At the r²SCAN level, LiInPtSn (space group F-43m) (remark: without LO-TO splitting) shows a highest-frequency Γ mode without LO–TO splitting of 278 cm^-1. At the MACE-MPA-0 (machine-learned potential) level, ordered Ge0.75Si0.25 (space group Cm) (+6.75% shear strain between [001] and [010]) shows an energy difference ΔE with respect to the unstrained lattice of 17.68 meV atom⁻¹ and a tangential stress of 3.699 GPa. According to GGA-PBEsol, AlBNP (space group R3m) has a formation energy per atom of -0.82 eV/atom. At the GGA-PBEsol level, ordered Mg0.75Zn0.25O (space group R-3m) (-1.5% biaxial strain in the (10-10) plane) (remark: doubtful) shows a strain along the (10-10) plane normal of 0.803 %. Measurements on unstrained Mn3AlC (perovskite type, Pm-3m) find an ordered moment of 1.25 μB (for Mn). According to GGA-PBEsol, Mn3AlC (space group Pm-3m) (-1.6% uniaxial strain along [110]) has a DOS near E_F (about ±0.2 eV) of 0.769 states/eV per atom, a spin polarization near E_F of -40.91 % and a maximum local spin moment of 1.328 Bohr magnetons. At the GGA-PBEsol level, TiCr3Al2C2 (space group P3m1) (+3% uniaxial strain along [11-20], other dimensions held) shows a DOS near E_F (about ±0.2 eV) of 0.631 states/eV per atom, an energy difference ΔE with respect to the unstrained lattice of 10.68 meV atom⁻¹ and a tension-positive uniaxial stress of 9.741 GPa. According to r2SCAN+D3(BJ), NbMo3S8 (space group Pmm2) (-1.2% biaxial strain in the (010) plane) has a DOS near E_F (about ±0.4 eV) of 0.229 states/eV per atom, an energy difference ΔE with respect to the unstrained lattice of 4.832 meV atom⁻¹ and a ⟨σ_∥⟩ (tension positive) of -3.422 GPa. According to PET-OMat-S (machine-learned potential), Hf4CN2 (space group I4/mmm) has a volume per atom of 13.6 Å³ per atom. In experiments on AgBiSe2 (P-3m1), the formation enthalpy is -94.1 kJ/mol, or -0.244 eV/atom (298 K, EMF). At the GGA-PBEsol level, AgBiSe2 (space group P3m1) shows a formation energy per atom of -0.09 eV/atom. According to PET-OMAD-S (machine-learned potential), In2CS (space group P3m1) has a Voigt–Reuss–Hill shear modulus of 32.24 GPa, an isotropic Young's modulus in the Voigt–Reuss–Hill (VRH) scheme of 83.77 GPa, a C11 of 132.1 GPa, a C12 of 55.67 GPa, a C13 of 30.17 GPa and a C33 of 131.0 GPa. According to GGA-PBEsol, Sr2ZnN2 (space group I4/mmm) (+2% biaxial strain in the (100) plane, other dimensions held) (remark: doubtful) has an orientationally averaged electronic relative permittivity ε_r,∞ of 6.387 and a polarization-averaged long-wavelength refractive index of 2.527. According to PBE+D3(BJ), ordered Ba0.5Sr0.5O (space group R-3m) (on the lattice of BaHgO2) has a C44 of -47.29 GPa. According to GGA-PBE, PtAu (space group P-6m2) (remark: without LO-TO splitting) has a highest-frequency Γ mode without LO–TO splitting of 151 cm^-1. At the PBEsol+D3(BJ) level, ordered CdSe0.5Te0.5 (space group R3m) shows an incompressibility of 55 GPa. According to GGA-PBEsol, TaNO (space group C2/m) (+0.8% biaxial strain in the (001) plane) has an average electron effective mass of 1.19 m_e. According to PBE+D3(BJ), ordered InSe0.75S0.25 (space group Cm) has a volume per atom of 28.6 Å³ per atom. In the lab, AgTlTe2 (I-4m2) shows a volume of 29.23 Å³/atom (diffraction). At the r2SCAN+rVV10 level, AgTlTe2 (space group I-4m2) shows a volume per atom of 29.2 Å³ per atom. According to GGA-PBEsol, KSrNbTaO6 (space group F-43m) has a volume per atom of 12.8 Å³ per atom. According to GGA-PBEsol, HfTaW4 (space group F-43m) (remark: doubtful: it includes the strain energy of another functional's geometry) has a formation energy per atom of -0.05 eV/atom. At the GGA-PBE level, LaMnMg2 (space group P4/mmm) shows a magnetic moment per atom of 0.89 μB/atom. According to GGA-PBEsol, GaP (gallium phosphide) (space group R-3m) (-0.75% biaxial strain in the (0001) plane) has a strain along the (0001) plane normal of 0.246 %. At the GGA-PBEsol level, BaSrIrO4 (space group I4mm) (+1.6% biaxial strain in the (001) plane) shows an a of 4.008 Å, a c-axis lattice parameter of 12.78 Å, a D_calc of 7.785 g cm⁻³, a mean nearest-neighbour distance of 2.157 Å, a shortest center-to-vertex distance in the O coordination polyhedron of 2.009 Å and a longest O bond length in the first coordination shell of 2.060 Å. At the B3LYP level, HfZr2TiO8 (space group P2) shows a computed smallest direct gap of 4.780 eV. Measurements on unstrained Ga2O3 (beta (monoclinic), C2/m) find a highest zone-centre phonon of 766.2 cm⁻¹ (single crystal, Raman spectroscopy). At the GGA-PBEsol level, Ga2O3 (gallium oxide) (space group R3m) (on the lattice of Al2O3) (remark: without LO-TO splitting) shows a highest-frequency Γ mode without LO–TO splitting of 857 cm^-1. According to revPBE, InGaAl2Sb4 (space group P-4m2) has a computed smallest direct gap of 0.358 eV. At the PBE+D3(BJ) level, MoTaS2Se2 (space group P-6m2) shows a volume per atom of 19.2 Å³ per atom. At the CHGNet 0.3.0 (machine-learned potential) level, TiGeO4 (space group Cmmm) (at 5 GPa) shows a volume per atom of 10.0 Å³ per atom. At the HSE06 level, NaTi2CP (space group P4mm) shows a computed bandgap energy of 0.00 eV. According to PBE+U, Li4Ti3Mn5O16 (space group Cm) has a magnetic moment per atom of 0.68 μB/atom. Experiment gives unstrained BP (F-43m) a volume of 11.77 Å³/atom (diffraction). According to MACE-MPA-0 (machine-learned potential), cubic boron phosphide (+3% biaxial strain in the (001) plane) has a volume per atom of 11.9 Å³ per atom. At the LDA level, MnWCoNi (space group Fmmm) (+1.5% biaxial strain in the (001) plane) shows a longest W bond length in the first coordination shell of 2.727 Å and a strain along the (001) plane normal of -1.000 %. Measurements on unstrained BeBr2 (Ibam) find a volume of 26.77 Å³/atom (diffraction). According to PBE+D3(BJ), SiS2-type beryllium bromide (-2.4% uniaxial strain along [001]) has a volume per atom of 26.0 Å³ per atom.